Formula	Space group	Case	Theory	Result	measured
Rb2GeBr6	Fm-3m	-	DFT-r2SCAN	electronic permittivity by r2SCAN 3.60	-
RbCr5Te4Se4	C2/m	-	DFT-r2SCAN	calculated band gap 0.18 eV	-
magnesium hexafluorosilicate	P312	-	r²SCAN0	calculated least direct gap 12.19 eV; density 3.44 g/cm³; energy above competing phases 36 meV/atom	-
Na6OTe2	P-3m1	-	DFT-r2SCAN	formation energy -1.18 eV per atom	-
LiEuSb	Pnma	-	r²SCAN+rVV10	shear modulus 32.3 GPa; Young's modulus 76 GPa	-
K2CaBi3	P63/mmc	without spin polarization	DFT-PBE	volume 36.4 Å³ per atom	-
K2MgCl2F2	I4/mmm	-	DFT-r2SCAN	net magnetic moment 0.00 μB per atom	-
NaTlF4	I41/amd	-	r²SCAN+rVV10	shear modulus 30 GPa; Young's modulus 80 GPa	-
Ag3Sb	Cmcm	-	DFT-PBEsol	formation energy 0.03 eV per atom	Ag3Sb (Pmm2): formation enthalpy 0.841 kJ/mol (298.15 K, solid-state galvanic cell)
(PH3Cl2)(BrCl)	Cm	-	r²SCAN+D3	net magnetic moment 0.00 μB per atom	-
body-centered cubic gold	-	-	DFT-r2SCAN	net magnetic moment 0.00 μB per atom	-
zirconium nitride iodide	P4/nmm	-	r²SCAN+D3	net magnetic moment 0.00 μB per atom	-
KHg5Cl11	C2/m	-	DFT-HSE06	calculated least direct gap 4.23 eV	-
ordered Hg0.75Cd0.25Te	Amm2	-	r²SCAN+rVV10	formation energy -0.19 eV per atom	-
CeRhAs	P63mc	-	DFT-r2SCAN	shear modulus 23 GPa; Young's modulus 65 GPa	-
KThF5	P212121	-	DFT-r2SCAN	density 5.95 g/cm³; energy above competing phases 82 meV/atom; cohesive energy 5.63 eV/atom	-